* Mo2N (space group R-3m, No. 166): HISS volume per atom 11.6 Å³/atom [experiment: Mo2N (I41/amd): volume 11.76 Å³/atom (diffraction)]
* ScCuAl2 (space group C2/m, No. 12): r2SCAN+SOC volume per atom 16.1 Å³/atom
* L21 ZrPd2Al: EAM (force field) volume per atom 17.9 Å³/atom
* CrFe2ScN (space group P4/mmm, No. 123): HSE06 (remark: doubtful) volume per atom 13.5 Å³/atom
* BTe (space group P-3m1, No. 164): PBEsol+D3(BJ) volume per atom 19.3 Å³/atom
* HfMoN2 (space group Pmma, No. 51): r2SCAN volume per atom 10.8 Å³/atom
* Al2BAs3 (space group Imm2, No. 44), +1% biaxial strain in the (100) plane: HSE03 volume per atom 19.8 Å³/atom
* Ga2AlBP4 (space group Amm2, No. 38): r2SCAN+D4 volume per atom 17.9 Å³/atom